{"formula": "TiSn₃O₈", "sg": "R-3", "xc": "rigid-ion Morse (force field)", "volume [Å³/atom]": 10.8}
{"formula": "Mg2CdPI3", "sg": "P4/mmm", "xc": "PET-OMat-S (machine-learned potential)", "volume [Å³/atom]": 28.9}
{"formula": "Ga2PAs", "sg": "R3m", "xc": "PET-OMat-S (machine-learned potential)", "volume [Å³/atom]": 22.3}
{"formula": "TaGeSi", "sg": "P3₂12", "xc": "PET-MAD-S 1.6 (machine-learned potential)", "volume [Å³/atom]": 15.0}
{"formula": "Pd2Ni3", "sg": "C2/m", "xc": "PET-OMat-S (machine-learned potential)", "volume [Å³/atom]": 12.7}
{"formula": "spinel CdCr₂Se₄", "sg": "Fd-3m", "xc": "DFT-PBEsol", "volume [Å³/atom]": 21.7, "experiment": "volume 22.07 Å³/atom (diffraction)"}
{"formula": "Cs₂PbSnBr₆", "sg": "Fm-3m", "xc": "PET-MAD-S 1.6 (machine-learned potential)", "volume [Å³/atom]": 40.5}
{"formula": "hexagonal TiB₂", "xc": "r2SCAN+rVV10", "volume [Å³/atom]": 8.5, "experiment": "volume 8.55 Å³/atom (diffraction)"}
{"formula": "wurtzite AlAs", "xc": "DFT (r2SCAN)", "volume [Å³/atom]": 22.9, "experiment": "AlAs (F-43m): volume 22.67 Å³/atom (diffraction)"}
{"formula": "lautite (CuAsS)", "xc": "MACE-MPA-0 (machine-learned potential)", "volume [Å³/atom]": 20.1, "experiment": "volume 19.35 Å³/atom (298 K, diffraction)"}
{"formula": "Pt2SSe3", "sg": "Pm", "xc": "r2SCAN+D3(BJ)", "volume [Å³/atom]": 20.4}
{"formula": "GaSb", "xc": "PET-MAD-S 1.6+D3(BJ) (machine-learned potential)", "volume [Å³/atom]": 28.4}